Calculated properties

When V2Cs4S5 (space group #8) (-2.4% biaxial strain in the (010) plane, other dimensions held) is calculated with PBEsol, the mean distance to the nearest neighbour is 2.609 Å, the shortest distance from V to its first shell of neighbours is 2.153 Å and the longest distance from V to its first shell of neighbours is 2.167 Å.
We ran PBEsol on Ni3Sn2Sb2 (space group C2/m) (+2% biaxial strain in the (100) plane, other dimensions held) and found that its mean distance to the nearest neighbour is 2.611 Å, its shortest distance from Sb to its first shell of neighbours is 2.651 Å and its longest distance from Sb to its first shell of neighbours is 2.704 Å.
When Cr3GaO (space group Pm-3m) (on the lattice of Cr3GaN) is calculated with PBEsol, the mean distance to the nearest neighbour is 2.045 Å and the mean distance from the O site to its 6 nearest neighbours is 1.889 Å.
When Al2NP (space group #156) (on the lattice of Ga2NP) is calculated with PBE, the mean distance to the nearest neighbour is 2.069 Å and the mean distance from the Al site to its first shell of neighbours is 2.141 Å.
We ran PBE on a two-dimensional crystal of HfSeTe (+4.8% biaxial strain in its plane) and found that its mean distance to the nearest neighbour is 2.794 Å, its height between the outermost atoms is 3.165 Å, its shortest distance from Se to its first shell of neighbours is 2.721 Å and its longest distance from Se to its first shell of neighbours is 2.721 Å.
When ilmenite KSbO3 (+2.25% shear strain between [0001] and [11-20]) is calculated with PBE, the mean distance to the nearest neighbour is 2.141 Å, the shortest distance from Sb to its first shell of neighbours is 2.028 Å and the longest distance from Sb to its first shell of neighbours is 2.051 Å.
We ran PBEsol on MoReO6 (space group #123) (+2.4% biaxial strain in the (001) plane, other dimensions held) and found that its mean distance to the nearest neighbour is 1.905 Å, its shortest distance from Mo to its first shell of neighbours is 1.917 Å and its longest distance from Mo to its first shell of neighbours is 1.933 Å.
When Nb2TaK3O9 (space group #123) (+2.25% shear strain between [001] and [110]) is calculated with PBEsol, the mean distance to the nearest neighbour is 2.151 Å, the shortest distance from Nb to its first shell of neighbours is 1.989 Å and the longest distance from Nb to its first shell of neighbours is 1.999 Å.
We ran LDA on TiNbO4 (space group I-4m2) (on the lattice of NbWO4) and found that its mean distance to the nearest neighbour is 1.978 Å and its mean distance from the Ti site to its 6 nearest neighbours is 1.978 Å.
When trigonal Se (space group #154) (+1.6% uniaxial strain along [11-20], other dimensions held) is calculated with PBE+D3(BJ), the mean distance to the nearest neighbour is 2.440 Å, the shortest distance from Se to its first shell of neighbours is 2.440 Å and the longest distance from Se to its first shell of neighbours is 2.444 Å.
We ran r2SCAN on Bi2Se (space group #164) (+3% biaxial strain in the (10-10) plane, other dimensions held) and found that its mean distance to the nearest neighbour is 3.001 Å, its shortest distance from Se to its first shell of neighbours is 2.914 Å and its longest distance from Se to its first shell of neighbours is 3.499 Å.
When Fe3Co2Mn (space group P4/mmm) (-3% biaxial strain in the (001) plane, other dimensions held) is calculated with PBE, the mean distance to the nearest neighbour is 2.403 Å, the shortest distance from Mn to its first shell of neighbours is 2.402 Å and the longest distance from Mn to its first shell of neighbours is 2.402 Å.
We ran PBE on NbAlO4 (space group #44) (on the lattice of VNbO4) and found that its mean distance to the nearest neighbour is 1.865 Å and its mean distance from the Al site to its 5 nearest neighbours is 1.922 Å.
We ran PBEsol on a two-dimensional crystal of Zr3S2Se4 and found that its mean distance to the nearest neighbour is 2.599 Å, its height between the outermost atoms is 3.199 Å, its lattice constant a is 6.404 Å and its mean distance from the Zr site to its 6 nearest neighbours is 2.631 Å.
When Cu2PbO2 (space group C2/c) is calculated with PBE, the mean distance to the nearest neighbour is 1.951 Å, the lattice constant a is 8.220 Å, the lattice constant b is 8.415 Å, the β of the conventional cell is 132.4 ° and the mean distance from the Cu site to its 2 nearest neighbours is 1.862 Å. Measurements on it find a = 8.223, b = 8.289, c = 6.015 Å (diffraction, on the paper's own axes).
When CoRu7 (space group #229) (on the lattice of Fe7Co) is calculated with PBE, the mean distance to the nearest neighbour is 2.467 Å and the mean distance from the Ru site to its 8 nearest neighbours is 2.467 Å.
When ordered TiGe0.25Si1.75 (space group #5) (+2.4% shear strain between [001] and [010]) is calculated with r2SCAN, the mean distance to the nearest neighbour is 2.527 Å, the shortest distance from Si to its first shell of neighbours is 2.487 Å and the longest distance from Si to its first shell of neighbours is 3.272 Å.
We ran PBEsol on Fe4Ru (space group #69) (+5.4% shear strain between [001] and [100]) and found that its mean distance to the nearest neighbour is 2.359 Å, its shortest distance from Fe to its first shell of neighbours is 2.332 Å and its longest distance from Fe to its first shell of neighbours is 2.950 Å.
When Ti2Hf2C3N (space group #166) (+2% biaxial strain in the (0001) plane, other dimensions held) is calculated with PBEsol, the mean distance to the nearest neighbour is 2.231 Å, the shortest distance from Hf to its first shell of neighbours is 2.233 Å and the longest distance from Hf to its first shell of neighbours is 2.310 Å.
When SnRbCsF6 (space group #156) (+2% biaxial strain in the (10-10) plane, other dimensions held) is calculated with PBEsol, the mean distance to the nearest neighbour is 2.233 Å, the shortest distance from Sn to its first shell of neighbours is 1.992 Å and the longest distance from Sn to its first shell of neighbours is 1.996 Å.
We ran PBE on TiMgO3 (space group #12) (+3% biaxial strain in the (001) plane, other dimensions held) and found that its mean distance to the nearest neighbour is 1.929 Å, its shortest distance from Mg to its first shell of neighbours is 1.975 Å and its longest distance from Mg to its first shell of neighbours is 2.034 Å.
We ran rVV10 on h-BN (space group #194) (-2.4% uniaxial strain along [1-100], other dimensions held) and found that its mean distance to the nearest neighbour is 1.428 Å, its shortest distance from B to its first shell of neighbours is 1.428 Å and its longest distance from B to its first shell of neighbours is 1.442 Å.
We ran r2SCAN on Ta2O5 (space group Cm) (+3% shear strain between [010] and [001]) and found that its mean distance to the nearest neighbour is 1.936 Å, its shortest distance from Ta to its first shell of neighbours is 1.861 Å and its longest distance from Ta to its first shell of neighbours is 2.378 Å.
When ordered Ge0.2Si0.8C (space group #44) (on the lattice of SnSi4C5) is calculated with r2SCAN, the mean distance to the nearest neighbour is 1.929 Å and the mean distance from the Ge site to its 4 nearest neighbours is 2.006 Å.